Calculated properties

Within PBE+D3(BJ), a sheet of ReMoS₄ [Pm, no. 6] (layer count 3) is found to have an energy of cleavage of 0.60 J m⁻².

Within DFT-PBEsol, a neutral Pt vacancy defect in PtZrGe₂ [Pmn2₁, no. 31] (supercell size: 32 atoms, reference: pure elements) is found to have a formation enthalpy of 1.70 eV.

Within HSE06@PBE, Hf₃S₅Se [Cm, no. 8] is found to have a calculated electronic band gap of 1.60 eV. As measured, Hf3S5Se (alloy, P-3m1) has a band gap of 1.73 eV (300 K, optical absorption edge).

Within DFT-r2SCAN, the (100) facet of NiCoSi₄ [C2/m, no. 12] (18.5 Å slab) (remark: doubtful: it includes the strain energy of another functional's geometry) is found to have a surface energy γ of 1.45 J m⁻².

Within PBE+D3(BJ), Al substituting for Sn in ZnSnN2 [R3m] (1 in 7) is found to have a calculated energy separation between the highest filled and lowest empty states of 0.000 eV.

Cd₆Te₅Se [P31m, no. 157] was studied in PET-OMat-S (machine-learned potential), where its formation energy equals -0.48 eV per atom.

Within DFT-PBEsol, the (110) facet of Rb₂BrI [P4/mmm, no. 123] (14.2 Å slab) is found to have a mean nearest-neighbor separation of 3.467 Å, a height difference between the highest and lowest nuclei in the film of 11.01 Å and a min. internuclear distance of 3.366 Å.

A sheet of hafnium dioxide [P-3m1, no. 164] (thickness 1 layer) was studied in DFT (LDA), where its energy of cleavage equals 0.11 J m⁻².

Within MACE-MPA-0 (machine-learned potential), NiCoGeSi [P2₁, no. 4] is found to have a bulk modulus K of 184 GPa.

Neutral interstitial Pd in palladium [Fm-3m, no. 225] (supercell size: 27 atoms, reference: pure elements) was studied in MEAM (force field), where its formation enthalpy equals 7.10 eV.

The (001) facet of iron monoboride [Cmcm, no. 63] (4.4 Å slab) was studied in DFT-PBE, where its WF equals 5.00 eV. When FeB (Pnma) is measured, the work function is 3.6 eV.

Within PBE+U, the (001) facet of tetragonal scheelite bismuth orthovanadate (5.8 Å slab) is found to have a calculated electronic band gap of 2.74 eV.

The (100) facet of D022 tantalum trialuminide [I4/mmm, no. 139] (3.8 Å slab) was studied in RPBE, where its WF equals 3.91 eV. As measured, TaAl3 (phase not stated) has a work function of 3 eV (1500 K, approximate).

bcc strontium was studied in PBE+D4, where its V/N equals 55.8 A^3/atom. Experimentally, Sr (Fm-3m) has a volume of 56.32 Å³/atom (diffraction).

Within DFT (LDA), a Sb-for-Te substitution in 1T-platinum ditelluride (x_Sb = 16.7%) is found to have an electronic density of states near the Fermi level (within about 0.4 eV) of 0.302 states/eV per atom.

A sheet of Ga₃P₃H₂ [R3m, no. 160] (thickness 1 layer) was studied in r²SCAN+D3(BJ) (remark: doubtful: it includes the strain energy of another functional's geometry), where its formation energy equals -0.26 eV per atom.

dibarium nitride [R-3m, no. 166] was studied in rev-vdW-DF2, where its electronic density of states near the Fermi level (within about 0.2 eV) equals 0.637 states/eV per atom and its average band velocity magnitude at EF equals 2.778 10⁵ m/s.

beta-tungsten diphosphide was studied in BLYP, where its formation energy equals -0.23 eV per atom.

Within DFT-r2SCAN, MoRu [Pm-3m] is found to have a net magnetization of 0.65 μB/atom.

Within rev-vdW-DF2, the (010) facet of PdPtSi₂ [Pmc2₁, no. 26] (12.1 Å slab) (remark: doubtful: it includes the strain energy of another functional's geometry) is found to have a surface energy γ of 2.21 J m⁻².

A P-for-C substitution (site 1 of 3) in a sheet of PbSi₃C₃Sn (x_P = 8.33%) was studied in vdW-DF, where its electronic density of states near the Fermi level (within about 0.4 eV) equals 0.151 states/eV per atom.

The (10-10) facet of β-diniobium nitride [P-31m, no. 162] (13.7 Å slab) was studied in DFT-r2SCAN, where its electronic density of states near the Fermi level (within about 0.2 eV) equals 0.576 states/eV per atom.

Mg₃Cd₃S₄Se₂ [P3m1, no. 156] was studied in SevenNet-0 (machine-learned potential), where its V/N equals 26.0 A^3/atom.

The (11-20) facet of L11 CuNi (4.9 Å slab) was studied in DFT-PBEsol, where its surface energy γ equals 2.39 J m⁻².

A sheet of Bi₂Sb₂As₂Se₂Te₇ was studied in DFT-PBE (remark: doubtful), where its ionisation energy equals 5.02 eV.

The (11-20) facet of wurtzite indium(III) phosphide (10.4 Å slab) was studied in PBEsol+D3, where its conduction band minimum below the vacuum level equals 4.16 eV. Experiment gives InP (zinc blende, F-43m) an electron affinity of 4.38 eV (300 K).

Within DFT-PBEsol, Zn₄CdMgO₆ [P3m1, no. 156] is found to have a calculated largest energy gap near the Fermi level of 0.329 eV and a calculated energy separation between the highest filled and lowest empty states of 0.329 eV.

Ga₂AlIn₅Te₈ [C2, no. 5] was studied in DFT-r2SCAN, where its mass per unit volume equals 5.751 g/cm³, its mean nearest-neighbor separation equals 2.776 Å, its a-axis lattice constant equals 12.00 Å, its b lattice parameter equals 7.040 Å, its cell length c equals 12.04 Å and its β (conventional cell) equals 90.10 °.

Within PET-OMat-S (machine-learned potential), TiMoCS [P-6m2] is found to have an elastic modulus C44 of 105.3 GPa.

Within DFT-r2SCAN, Ni₄Si₃Ge [Pm, no. 6] (remark: doubtful: it includes the strain energy of another functional's geometry) is found to have a formation energy of -0.41 eV per atom.

The (100) facet of Cu2Sb-type manganese aluminum germanide (7.7 Å slab) was studied in DFT-PBEsol, where its surface energy γ equals 1.64 J m⁻².

Ge₃Si₃N₈ [C2, no. 5] was studied in DFT-r2SCAN, where its a-axis lattice constant equals 9.356 Å, its b lattice parameter equals 6.633 Å and its cell length c equals 6.572 Å.